DFT results

r2SCAN run on HfZrO4 (space group Pmn21) finished: lattice constant a = 3.333 Å, lattice constant b = 5.559 Å, lattice constant c = 6.483 Å, density = 9.226 g/cm³, mean distance to the nearest neighbour = 2.142 Å, shortest distance from Hf to its first shell of neighbours = 2.131 Å
mBEEF run on YTlGeCl6 (space group P312) finished: hole mass (harmonic mean over directions) = 2.484 m_e
SCAN+rVV10 run on Heusler ScPd2Sn (space group Fm-3m), uniaxial [001] strain of +2% finished: density of states within about 0.2 eV of the Fermi level = 0.434 states/eV per atom, mean Fermi velocity = 5.371 10⁵ m/s, energy relative to the unstrained cell = 0.807 meV/atom, uniaxial stress, positive in tension = 0.735 GPa
HSE06 run on LiSr2AuO4 (space group P4/mmm) finished: formation energy = -1.9 eV per atom
WC+SOC run on TaCo (space group Pm-3m), in the VCo lattice finished: magnetic moment = 0.0 μB per atom
rVV10 run on Hf2S2SeTe (space group P3m1) finished: volume = 25 Å³ per atom
SCAN+rVV10 run on monoclinic Ga2S3 (space group Cc) finished: volume = 21 Å³ per atom; vs observed: volume = 21.34 Å³/atom (294 K, diffraction)
r2SCAN run on KLa2NbO6 (space group C2/m), +2% equibiaxial strain in (001) finished: volume = 16 Å³ per atom
Stillinger-Weber (force field) run on Cd3STe2 (space group Imm2), -1% equibiaxial strain in (001) finished: volume = 30 Å³ per atom
revTPSS run on CuRhPt4Al6 (space group I4/mmm) (remark: doubtful: it includes the strain energy of another functional's geometry) finished: formation energy = -0.8 eV per atom
BEEF-vdW run on BaCaOSe (space group P63mc) finished: volume = 29 Å³ per atom
HSE06+D3 run on MgI2 (space group R-3m) finished: calculated band gap = 4.3 eV
r2SCAN run on TiZnBi (space group I4/mmm), shear strain of +5.4% between the [110] and [001] directions (remark: without LO-TO splitting) finished: highest zone-center phonon = 267 cm⁻¹
r2SCAN run on KSc2F7 (space group Cmmm) finished: lattice constant a = 6.525 Å, lattice constant b = 10.59 Å, lattice constant c = 4.043 Å, density = 3.115 g/cm³, mean distance to the nearest neighbour = 2.133 Å
PBEsol+DMFT run on MnIrCo4 (space group F-43m) finished: largest lasting moment of a d shell in the paramagnet = 3.574 μB, largest instantaneous moment of a d shell = 3.742 μB
r2SCAN run on zinc-blende ZnSe (space group F-43m), +1.5% uniaxial strain along [110] finished: lowest optical phonon at the zone centre (negative if imaginary) = 200.6 cm⁻¹, mean electronic relative permittivity = 6.419, long-wavelength refractive index (mean over directions) = 2.534; vs observed: unstrained ZnSe (F-43m): electronic permittivity = 5.75 (286 K), refractive index = 2.41 (at 10600 nm)